Calculated properties

| formula | symmetry | experiment | theory | volume [Å3/atom] |
|---|---|---|---|---|
| CrTe | No. 225 | CrTe (P63/mmc): volume 21.31 Å³/atom (diffraction) | DFT (r2SCAN) | 24 |
| MgRh2Al | P4/mmm | - | DFT (r2SCAN) | 14 |
| KMgN | No. 129 | - | hybrid DFT (HSE06) | 16 |
| chalcopyrite BeCN2 | No. 122 | - | DFT (r2SCAN) | 6 |
| CsLuO2 | No. 160 | - | DFT (r2SCAN) | 18 |
| MoO12Rb6W2 | No. 12 | - | DFT (r2SCAN) | 20 |
| Ba2MgBr6 | P-62m | - | r2SCAN+rVV10 | 29 |
| H4Tb | No. 139 | - | DFT (r2SCAN) | 8 |
| KMg2InP | P4/nmm | - | r2SCAN+rVV10 | 24 |
| HoPbPd2 | No. 59 | - | DFT (r2SCAN) | 20 |
| CdNSbTh | No. 129 | - | hybrid DFT (HSE06) | 23 |
| AgScSe2 | No. 166 | - | hybrid DFT (HSE06) | 22 |
| CsCuO2 | No. 63 | volume 21.59 Å³/atom (diffraction) | DFT (r2SCAN) | 22 |
| BrCl4Zr | No. 2 | - | optB86b-vdW | 29 |
| GeNbSc | No. 129 | - | DFT (r2SCAN) | 19 |
| Ba2MgSi | P4/nmm | - | DFT (r2SCAN) | 37 |
| Bi2Se3 | No. 167 | Bi2Se3 (R-3m): volume 28.38 Å³/atom (diffraction) | DFT (r2SCAN) | 31 |
| Sb2TiVZr2 | No. 115 | - | DFT (r2SCAN) | 20 |
| H5Na2Pd | No. 123 | - | DFT (r2SCAN) | 12 |
| CuHfNaS3 | No. 63 | - | r2SCAN+rVV10 | 19 |
| Mo3S3Tl | No. 176 | - | r2SCAN+rVV10 | 21 |
| CaLa2O6Sn | No. 148 | - | DFT (r2SCAN) | 14 |
| Cd4Pt2Sr | No. 136 | volume 21.71 Å³/atom (293 K, diffraction) | DFT (r2SCAN) | 22 |
| Zr3TiO8 | Pc | - | DFT (r2SCAN) | 11 |
| CaMg4Pd | No. 63 | - | DFT (r2SCAN) | 23 |
| Na2LiTbCl6 | R3 | - | DFT (PBEsol) | 24 |
| Be2CuSc | No. 166 | - | DFT (r2SCAN) | 12 |
| BaBiRa | No. 139 | - | r2SCAN+rVV10 | 47 |
| BaHgS4Sn | No. 40 | BaHgS4Sn (Pnn2): volume 27.66 Å³/atom (diffraction) | r2SCAN+rVV10 | 28 |
| 2H-CdI2 | No. 164 | CdI2 (P3m1): volume 35.47 Å³/atom (diffraction) | DFT (r2SCAN) | 38 |
| AlSi2Tc2 | No. 139 | - | DFT (r2SCAN) | 13 |
| BCMoRe | No. 156 | - | DFT (r2SCAN) | 10 |